First-principles data

crystal & symmetry & system & experiment & theory & remark & result \\
\hline
ZnCd$_2$Sn$_3$O$_6$ & P4mm & - & - & PBE0 & - & computed bandgap energy 1.68 eV \\
2H-silver aluminate & - & biaxial ε$_∥$ = +2.4%, (11$\bar{2}$0) plane & unstrained AgAlO2 (P63/mmc): volume = 11.09 Å³/atom (diffraction) & LDA & - & volume 11.1 Å³/atom \\
Tl4HClBr2 & P2/m & - & - & PBEsol & - & mass per unit volume 7.047 g cm⁻³; mean nearest-neighbor separation 2.886 angstrom; a 7.488 angstrom; unit-cell parameter b 4.558 angstrom; unit-cell parameter c 7.562 angstrom; conventional unit cell angle β 112.2 degrees \\
Sc3CuO & Cmcm & -1% uniaxial strain along [100] & - & PET-OMat-S (machine-learned potential) & - & strain energy E$_s$ 0.617 meV per atom; axial stress under uniaxial loading (tensile positive) -1.249 GPa \\
Cr$_{11}$Si$_5$ & Pm$\bar{3}$m & - & - & PBEsol+DMFT & - & highest long-lived on-site d-electron moment in the paramagnetic (PM) phase 0.822 Bohr magnetons; largest instantaneous d-shell moment m$_{inst}$ 2.147 Bohr magnetons; mass enhancement m*/m 1.817 \\
K$_2$MgPbI$_6$ & Fm$\bar{3}$m & - & - & MS-B86bl & - & computed minimum direct energy gap 2.624 eV \\
PtV$_2$SnS$_8$ & P2/m & - & - & rVV10 & - & magnetization M 0.15 μB per atom \\
Mn2Pd3Au3 & Pmmm & - & - & LDA & - & magnetization M 1.14 μB per atom \\
Mg6Si2NF & Fm-3m & - & - & PBEsol & - & Voigt–Reuss–Hill shear modulus 47.44 GPa; VRH-averaged elastic modulus E 116.7 GPa; elastic stiffness coefficient c$_{11}$ 137.6 GPa; elastic stiffness coefficient c$_{12}$ 39.32 GPa; elastic stiffness coefficient c$_{44}$ 46.33 GPa; polycrystalline Poisson's ratio ν (Hill average) 0.230 \\
ruthenium tetroxide & C2/c & biaxial ε$_∥$ = -1%, (001) plane & - & LDA & - & strain energy E$_s$ 0.434 meV per atom; average in-plane stress (tensile positive) -0.565 GPa \\
C6H3Cl2NO2 & P21/m & at 4 GPa & - & evGW0@r2SCAN & - & computed bandgap energy 4.66 eV \\
cubic potassium hexachlorostannate & Fm$\bar{3}$m & - & - & r2SCAN & doubtful & harmonic mean of the directional hole effective masses 1.490 m_e \\
ScAgCuAl & F$\bar{4}$3m & - & - & PBEsol & - & density of states within about 0.2 eV of the Fermi energy 0.397 states/eV per atom; Fermi-surface average of v$_F$ 5.741 10⁵ m/s; Voigt–Reuss–Hill shear modulus 38.06 GPa; VRH-averaged elastic modulus E 102.6 GPa; elastic stiffness coefficient c$_{11}$ 138.8 GPa; elastic stiffness coefficient c$_{12}$ 99.10 GPa \\
CAuClSe & Cmcm & biaxial ε$_∥$ = -1%, (010) plane & - & HSE06+D3 & - & computed minimum direct energy gap 3.038 eV; harmonic mean of the directional hole effective masses 1.156 m_e \\
Ba3WO6 & Fm-3m & at 5 GPa & - & PBEsol & - & electron effective mass 0.64 m_e \\
C$_{18}$H$_{10}$Cl$_2$N$_2$ & P2$_1$/c & - & - & HISS & - & computed bandgap energy 3.17 eV \\